{"compound": "TaTcIrAl", "space_group": "F-43m", "system": "(110) surface, 13.1 Å film", "method": "GGA-PBEsol", "density of states within about 0.2 eV of the Fermi level [states/eV per atom]": 0.423}
{"compound": "ScCl", "space_group": "R-3m", "system": "sheet, 3 layers", "method": "r²SCAN+D3(BJ)", "work function [eV]": 4.4}
{"compound": "barium zinc oxysulfide", "space_group": "Pca2_1", "method": "SevenNet-l3i5 (machine-learned potential)", "volume [Å³ per atom]": 22, "lab value": "BaZnOS (Cmcm): volume 19.47 Å³/atom (240 K, diffraction)"}
{"compound": "SrAs2O6 (10-11)", "space_group": "P6_3/mcm", "system": "film thickness 5.9 Å", "method": "HSE03", "calculated band gap [eV]": 4.8}
{"compound": "Zr4GaGe7", "space_group": "C2", "system": "Zn replacing Ga (Zn_Ga), site fraction 1/4", "method": "MACE-MPA-0 (machine-learned potential)", "substitution energy [eV]": 0.4}
{"compound": "Hf6PtP2 (10-10)", "space_group": "P-62m", "system": "film thickness 19.0 Å", "method": "WC", "remark": "doubtful: it includes the strain energy of another functional's geometry", "surface energy [J/m²]": 1.8}
{"compound": "BaMnPtO6", "space_group": "P312", "system": "neutral Ba vacancy, 54-atom cell", "method": "GGA-PBEsol", "remark": "doubtful: the moment doesn't fit the electron count, so bands are partly filled on this k-mesh", "calculated gap between filled and empty levels [eV]": 0.000}
{"compound": "Y5Ir4In (110)", "space_group": "P4/mmm", "system": "film thickness 7.1 Å", "method": "GGA-PBEsol", "remark": "doubtful", "density of states within about 0.2 eV of the Fermi level [states/eV per atom]": 0.541}
{"compound": "Zn2NI", "space_group": "Pnma", "method": "HISS", "calculated band gap [eV]": 3.5}
{"compound": "cubic Rb3Bi (110)", "system": "film thickness 6.3 Å", "method": "HSE06", "calculated smallest direct gap [eV]": 0.279}
{"compound": "LaCrAs2 (11-20)", "space_group": "R-3m", "system": "film thickness 8.0 Å", "method": "r²SCAN", "magnetic moment [μB per atom]": 0.8}
{"compound": "Ni7Cu2 (11-20)", "space_group": "P-31m", "system": "film thickness 8.5 Å", "method": "r²SCAN", "calculated band gap [eV]": 0.0}
{"compound": "FeCoPt2", "space_group": "I4/mmm", "system": "(100) surface, 3.8 Å film", "method": "PBEsol+SOC", "density of states within about 0.2 eV of the Fermi level [states/eV per atom]": 1.071, "largest spin moment on one atom [μB]": 3.086, "largest orbital moment on one atom, in size [μB]": 0.097}
{"compound": "SnH2F2", "space_group": "P2_1", "method": "rVV10", "electron effective mass [electron masses]": 0.75}
{"compound": "Ge2Si", "space_group": "P2_1", "system": "neutral vacancy on the Si sublattice (V_Si) (site 1 of 2), in the silicon-rich limit, using a cell of 24 atoms", "method": "r²SCAN", "formation energy [eV]": 2.5}
{"compound": "TlCrF6", "space_group": "R-3", "system": "neutral Cr-on-Tl antisite, 32-atom cell", "method": "GGA-PBEsol", "net spin moment of the cell [μB]": 15, "largest spin moment on one atom [μB]": 2.731}
{"compound": "YbMgSn (10-10)", "space_group": "P-62m", "system": "film thickness 19.5 Å", "method": "GGA-PBEsol", "work function [eV]": 3.2}
{"compound": "Mg2Pb3S3Se2", "space_group": "Cm", "system": "neutral vacancy on the Pb sublattice (V_Pb) (site 1 of 3), pure-element reservoirs, 30-atom supercell", "method": "r²SCAN", "formation energy [eV]": 2.4}
{"compound": "MgCd2S2Te", "space_group": "Cm", "method": "PBE0-1/3", "calculated band gap [eV]": 3.2}
{"compound": "La3Cu2Sn2 (100)", "space_group": "Immm", "system": "film thickness 4.4 Å", "method": "LDA", "magnetic moment [μB per atom]": 0.0}
{"compound": "Ta2BP", "space_group": "P6_3/mmc", "method": "GGA-PBEsol", "elastic constant C33 [GPa]": 440.8, "elastic constant C44 [GPa]": 231.5, "Poisson's ratio (Hill average)": 0.226, "longitudinal speed of sound in a polycrystal [km/s]": 6.055, "transverse speed of sound in a polycrystal [km/s]": 3.603, "elastic Debye temperature [K]": 496.0}
{"compound": "La3Pd2Si2N3", "space_group": "I4/mmm", "method": "GGA-PBEsol", "volume [Å³ per atom]": 17}
{"compound": "SrIrCuZn", "space_group": "R3m", "method": "PET-MAD-S 1.6 (machine-learned potential)", "formation energy [eV per atom]": -0.3}
{"compound": "KCN4HO5", "space_group": "Cc", "system": "neutral vacancy on the N sublattice (V_N) (site 3 of 4), pure-element reservoirs, 24-atom supercell", "method": "r²SCAN", "formation energy [eV]": 1.8}